Simulation summary

ordered InSb0.8As0.2 (Imm2, #44) by GGA-PBE → B_0 38 GPa
intermetallic RuCo5 (P2/m, #10), +0.5% strain applied along the [010] axis by revPBE → total magnetic moment per atom 1.4 μB per atom
Ge11C (Cm, #8) by GGA-PBE → average volume per atom 22 A^3/atom
cobalt nickel germanide (CoNi2Ge6) (I4/mmm, #139) by GGA-PBE → lowest optical phonon frequency at Γ (imaginary shown as negative) 79.58 cm⁻¹
YNbO4 (P-4m2), at 6 GPa by GGA-PBEsol → unit-cell edge length a 3.527 Å, unit-cell edge length c 5.266 Å, density 6.230 g/cm³, avg. NN distance r_NN 2.084 Å, d_min(Y–first shell) 2.156 Å, d_max from Y to its first coordination shell 2.156 Å; vs measured: YNbO4 (C2/c) at ambient pressure: density 5.52 g/cm³
Fe2P-type Pd2Ge, +4.5% biaxial strain parallel to (10-10) by PET-OMat-S (machine-learned potential) → average volume per atom 16 A^3/atom
rubidium platinum carbide (Rb2PtC2) (P-3m1, #164), fixed K2PtC2 cell by GGA-PBE → calculated band gap 1.2 eV
lutetium cobalt nickel oxide (LuCoNiO4) (R3m, #160) by GGA-PBE → electronic DOS in a window of about ±0.2 eV centered on the Fermi energy 0.551 states/eV per atom, spin polarization ratio near the Fermi energy -79.65 %
Li2AgAl (F-43m), on the lattice of Li2AgSn by GGA-PBEsol → lowest optical phonon frequency at Γ (imaginary shown as negative) 138.1 cm⁻¹
iron platinum boride (FePtB2) (Pmc2_1, #26) by WC → average volume per atom 9 A^3/atom
melilite-type Ba2MgGe2O7 by PBE0@PBE → calculated lowest direct band-gap energy E_dir 6.396 eV
BaSrMn2O5 (Pmc21), spins ferromagnetic by GGA-PBE → average volume per atom 14 A^3/atom
intermetallic MnNi (Amm2, #38), +2% strain applied along the [010] axis by MEAM (force field) → average volume per atom 12 A^3/atom; vs measured: unstrained MnNi (P4/mmm): volume 11.89 Å³/atom (diffraction)
intermetallic Ta2NbCo9 (P4/mmm, #123), -0.75% strain applied along the [110] axis by GGA-PBE → average volume per atom 12 A^3/atom
ordered Mg0.5Zn0.5O (Pmn2_1, #31), -2% biaxial strain parallel to (001) by GGA-PBEsol → average volume per atom 12 A^3/atom
Co2NBr (P-4m2, #115) by GGA-PBEsol → density 6.457 g/cm³, avg. NN distance r_NN 1.959 Å, unit-cell edge length a 3.099 Å, unit-cell edge length c 5.669 Å, average distance from the Br site to its 4 nearest neighbors 2.499 Å